DFT results

We ran DFT-PBEsol on zinc-blende GeSi and found that its polycrystalline transverse sound velocity is 3.801 km s⁻¹ and its Debye temperature from elastic constants is 450.6 K.
We ran DFT (r2SCAN) on WMo6C7 [P-6m2] (+1.6% biaxial strain in the (11-20) plane) and found that its lattice strain perpendicular to the (11-20) planes is -0.869 %.
As measured, InP (F-43m) has a highest zone-centre phonon of 304 cm⁻¹ (at room temperature, by Raman scattering, on a single crystal). When wurtzite InP [P6_3mc, No. 186] (+2% biaxial strain in the (0001) plane, other dimensions held) is calculated with PET-OMAD-S+D3(BJ) (machine-learned potential) (remark: without LO-TO splitting), the maximum zone-center phonon frequency (no LO-TO splitting) is 323 cm^-1.
We ran GW (G0W0 from PBE) on CoNaO2 [P-3m1, No. 164] and found that its calculated band-gap energy is 1.99 eV.